DFT results

r2SCAN run on Ru₃CuAl₄ (No. 47) finished: lattice constant a = 3.058 Å, lattice constant b = 4.130 Å, lattice constant c = 8.333 Å
PBEsol run on rock salt NbC, P(C), on 1 of 16 sublattice sites finished: lattice constant a = 4.491 Å, mean distance from the doped site to its 6 nearest neighbours = 2.418 Å, change in volume per atom = 2.927 %
r2SCAN run on Sr₃YZn₄ (No. 123) finished: lattice constant a = 3.793 Å, lattice constant c = 15.21 Å
PBEsol run on Hf₂Pt₃Pd, (110)-cut slab, film thickness ~7 Å finished: lattice constant a = 4.829 Å, lattice constant b = 8.628 Å, mean distance to the nearest neighbour = 2.702 Å, height between the outermost atoms = 4.691 Å
r2SCAN run on rock-salt NaCl (Fm-3m) finished: lattice constant a = 5.586 Å [observed: a = 5.64 Å (298 K)]
r2SCAN run on La4CuO7 (C2/m), Hf substituting for La (8-fold site), 12.5% Hf finished: lattice constant a = 12.91 Å, lattice constant b = 4.093 Å, lattice constant c = 9.376 Å, mean distance from the doped site to its 8 nearest neighbours = 2.578 Å, change in volume per atom = -0.534 %
r2SCAN run on KMg₄Sb₃ (No. 123) finished: lattice constant a = 4.707 Å, lattice constant c = 11.10 Å
r2SCAN run on Ag₄GeSb₃Te₈ (No. 166) finished: lattice constant a = 8.575 Å, lattice constant c = 20.79 Å
r2SCAN+D3(BJ) run on AgBiSBr₂ (No. 63), P(S), on 1 of 6 sublattice sites finished: lattice constant a = 4.045 Å, lattice constant b = 13.99 Å, lattice constant c = 9.187 Å, mean distance from the doped site to its 4 nearest neighbours = 2.552 Å, change in volume per atom = 0.192 %
r2SCAN run on Ga₂Al₄P₃As₃ (No. 25), Ge(Ga) (next to 2 As and 2 P), on 1 of 4 sublattice sites finished: lattice constant a = 3.966 Å, lattice constant b = 3.945 Å, lattice constant c = 16.65 Å, mean distance from the doped site to its 4 nearest neighbours = 2.451 Å, change in volume per atom = 0.412 %
r2SCAN run on Yb₉Si₁₄Ge (No. 146) finished: lattice constant a = 11.49 Å, lattice constant c = 12.42 Å
r2SCAN run on BeAl₂SiN₄ (No. 121), Sn(Al), on 1 of 16 sublattice sites finished: lattice constant a = 4.244 Å, lattice constant c = 8.463 Å, mean distance from the doped site to its 4 nearest neighbours = 2.020 Å, change in volume per atom = 1.314 %
PBEsol run on ZrTiN2 (C2), Fe substituting for Ti (site 2 of 3), 1 in 8 finished: lattice constant a = 10.79 Å, lattice constant b = 6.243 Å, lattice constant c = 5.367 Å, mean distance from the doped site to its 6 nearest neighbours = 2.209 Å, change in volume per atom = 0.214 %
r2SCAN run on MoAl₅ (No. 182), Mn(Mo), on 1 of 6 sublattice sites finished: lattice constant a = 4.855 Å, lattice constant c = 8.795 Å, mean distance from the doped site to its 12 nearest neighbours = 2.736 Å, change in volume per atom = -1.123 %
PBEsol run on W₆Fe₇ (No. 166) (remark: doubtful) finished: lattice constant a = 4.693 Å, lattice constant c = 25.63 Å, density = 15.22 g/cm³, mean distance to the nearest neighbour = 2.462 Å, shortest distance between two atoms = 2.329 Å [observed: a = 4.76 Å (hR13, hexagonal axes)]
r2SCAN run on Rh₄Sn₃As (No. 6), Ni(Rh) (next to 1 As, 2 Rh and 5 Sn), on 1 of 16 sublattice sites finished: lattice constant a = 5.779 Å, lattice constant b = 3.745 Å, lattice constant c = 6.558 Å, mean distance from the doped site to its 8 nearest neighbours = 2.666 Å, change in volume per atom = -0.501 %